DFT results

CsInTe2 (I-4m2, #119) / GW (G₀W₀@HSE06) / theoretical E_gap 1.95 eV [observed: CsInTe2 (I4/mcm): band gap = 2.16 eV]
SrSi2 (P4/nmm, #129) / DFT-HSE06 / theoretical E_gap 0.00 eV [observed: SrSi2 (P4132): band gap = 0.04 eV (infrared optical conductivity)]
CdGeN2 (I-42d, #122) / DFT-HSE06 / theoretical E_gap 2.04 eV
CsHF (C2/m, #12) / DFT-HSE06 / theoretical E_gap 7.31 eV
BaAgAl2Si (Imm2, #44) / DFT (LDA) / theoretical E_gap 0.00 eV
V9TiRe2 (Cmmm) / DFT (LDA) / theoretical E_gap 0.00 eV
Ca4Al6O13 (I-43m, #217) / DFT-HSE06 / theoretical E_gap 5.54 eV
Ca4N2ClI (P-6m2) / DFT-HSE06 / theoretical E_gap 3.46 eV
Y2Sc2InN5 (Immm, #71) / DFT-HSE06 / theoretical E_gap 1.64 eV
ordered Ga0.5Al0.5BN2 (R3m, #160), +2% biaxial strain in the (0001) plane, other dimensions held / DFT-r2SCAN / theoretical E_gap 3.38 eV
In5AlP4As2 (P3m1, #156) / DFT-HSE06 / theoretical E_gap 0.86 eV
SrGa2H2 (P-3m1, #164) / WC / theoretical E_gap 0.00 eV
BiAsSe (C2/m), at 1.5 GPa / HSE06+D3(BJ) / theoretical E_gap 0.00 eV
NaSr2NSe (P4/mmm, #123) / DFT-HSE06 / theoretical E_gap 0.88 eV
tetragonal LaVO4 (I41/amd, #141) / DD-r2SCANH+SOC / theoretical E_gap 5.67 eV [observed: LaVO4 (monoclinic monazite, P21/c): band gap = 3.4 eV (powder, 300 K, diffuse reflectance)]
Rb2K2CdP2 (R-3m, #166) / DFT-HSE06 / theoretical E_gap 1.36 eV